First-principles data

r2SCAN+D3(BJ) run on 3R-niobium(IV) sulfide, [11-20]–[0001] shear strain: +4.5% finished: mean distance to the nearest neighbour = 2.468 Å, shortest distance from Nb to its first shell of neighbours = 2.466 Å, longest distance from Nb to its first shell of neighbours = 2.478 Å
GGA-PBEsol run on monoclinic Zn2CdMgTeS3 (space group Cm) finished: mean electron effective mass = 0.15 electron masses
optB88-vdW run on Sc4Se3STe2 (space group C2), +2% biaxial strain in the (010) plane finished: calculated band gap = 0.8 eV
HSEsol run on AgRhSe2 (space group R3m) finished: calculated smallest direct gap = 1.280 eV
r2SCAN+SOC run on hexagonal Zn5Sr (space group P6/mmm) finished: formation energy = -0.2 eV per atom
GGA-PBEsol run on rhombohedral Ga5In2N6Sb (space group R3m) finished: volume = 14 Å³ per atom
PET-OMat-S (machine-learned potential) run on AuSn2 (space group R-3m) finished: volume = 26 Å³ per atom [experiment: AuSn2 (Pbca): volume = 23.72 Å³/atom (diffraction)]
GGA-PBEsol run on monoclinic InGa2Al3As4Bi2 (space group Cm) finished: elastic Debye temperature = 255.0 K
SG4 run on tetragonal RhVNb2 (space group P4/mmm), under biaxial strain of +4.5% in the (001) plane finished: density of states within about 0.2 eV of the Fermi level = 0.970 states/eV per atom, mean Fermi velocity = 3.044 10⁵ m/s, energy relative to the unstrained cell = 56.42 meV/atom, mean in-plane stress, positive in tension = 12.47 GPa
HISS run on ScHf4N4 (space group I4/m) finished: volume = 13 Å³ per atom
optB88-vdW run on tetragonal SnPb3SeTe3 (space group P4/mmm) finished: shear modulus (Hill average) = 25.12 GPa, Young's modulus (Hill average) = 62.26 GPa, elastic constant C11 = 72.71 GPa, elastic constant C12 = 41.58 GPa, elastic constant C13 = 6.33 GPa, elastic constant C33 = 104.5 GPa
vdW-DF-cx run on rhombohedral potassium tin tribromide (space group R3c) finished: volume = 36 Å³ per atom